First-principles data

r²SCAN gives OI-TiO2 in Pbca a cell volume per atom of 9.2 Å^3/atom. As measured, it has a volume of 10.72 Å³/atom (diffraction). r2SCAN+rVV10 predicts that Ta$_3$Zn$_4$Sr$_8$SbO$_{20}$F$_4$ in P$\bar{1}$ has a cell volume per atom of 12.7 Å^3/atom. HSE06 gives Lu$_2$BaO$_4$ in Cmcm a cell volume per atom of 15.1 Å^3/atom. r2SCAN+rVV10 gives Zr$_4$Hf$_4$RbCsN$_{10}$ in Pmma a cell volume per atom of 13.7 Å^3/atom. r2SCAN+rVV10 predicts that Al$_{13}$Rb$_5$O$_{22}$ in R3 has a cell volume per atom of 12.5 Å^3/atom. r2SCAN+rVV10 predicts that Ta$_9$S in P4/mmm has a cell volume per atom of 17.6 Å^3/atom. HSE06 predicts that In$_6$HgCu$_6$BaO$_{14}$ in R$\bar{3}$ has a cell volume per atom of 14.7 Å^3/atom. r²SCAN predicts that La11AgNb4O28 in P1 has a cell volume per atom of 14.9 Å^3/atom. r²SCAN predicts that Rh4GeAs3 in Pm has a cell volume per atom of 15.4 Å^3/atom. r2SCAN+rVV10 gives cuprous phosphide in P6$_3$/mmc a cell volume per atom of 11.7 Å^3/atom. As measured, Cu3P (P63cm) has a volume of 12.61 Å³/atom (diffraction). r2SCANh predicts that TcMgSi$_{62}$ in R3m has a cell volume per atom of 19.9 Å^3/atom. r2SCAN+rVV10 predicts that Nd7B8C8TeSeS3 in Aea2 has a cell volume per atom of 15.1 Å^3/atom. r2SCAN+rVV10 gives ScKTe$_2$ in R$\bar{3}$m a cell volume per atom of 31.9 Å^3/atom. r²SCAN predicts that Zn$_2$Ir$_{12}$Sc$_4$CsGe$_2$ in I4/mmm has a cell volume per atom of 17.3 Å^3/atom. r²SCAN gives Os$_2$ZrHo$_2$Si$_3$ in Cmcm a cell volume per atom of 18.2 Å^3/atom. PBEsol gives Sn$_3$In in P$\bar{4}$m2 a cell volume per atom of 27.1 Å^3/atom. PBEsol gives Sn$_4$Ta$_3$Hf$_6$C$_6$ in P$\bar{3}$m1 a cell volume per atom of 15.4 Å^3/atom. r2SCAN+D4 gives Hg$_3$Ra$_5$Sb in P2$_1$/c a cell volume per atom of 44.0 Å^3/atom. r2SCAN+rVV10 predicts that LiCuSiS3 in Cc has a cell volume per atom of 18.1 Å^3/atom. r2SCAN+rVV10 predicts that rock salt zirconium monophosphide has a cell volume per atom of 18.4 Å^3/atom. Experimentally, ZrP (Fm-3m) has a volume of 18.30 Å³/atom (diffraction). r²SCAN gives NaCa3CoO6 in C2/c a cell volume per atom of 12.1 Å^3/atom. r²SCAN predicts that ReW$_5$Si in P4/nmm has a cell volume per atom of 15.2 Å^3/atom. r²SCAN predicts that TlZr2CSe2 in P-3m1 has a cell volume per atom of 20.7 Å^3/atom. HSE06 predicts that Ga$_{18}$Mg$_{11}$S$_{36}$ in P1 has a cell volume per atom of 23.6 Å^3/atom. r²SCAN predicts that AuK$_2$As in Cmcm has a cell volume per atom of 29.5 Å^3/atom. SCAN predicts that Ba$_3$SiTe$_3$Se$_2$ in Pccn has a cell volume per atom of 35.4 Å^3/atom. r²SCAN predicts that Nd5NSe4 in C2/m has a cell volume per atom of 24.7 Å^3/atom. r²SCAN predicts that Bi$_2$Ir in P31m has a cell volume per atom of 26.5 Å^3/atom. r²SCAN predicts that FeSi$_6$P$_4$ in P1 has a cell volume per atom of 16.6 Å^3/atom. r²SCAN predicts that Cu$_3$Ni$_5$W in Amm2 has a cell volume per atom of 11.3 Å^3/atom. r²SCAN predicts that CuLiP$_2$O$_6$ in C2/c has a cell volume per atom of 11.0 Å^3/atom. r²SCAN predicts that Mn$_4$BAs$_2$ in I4/mcm has a cell volume per atom of 13.4 Å^3/atom.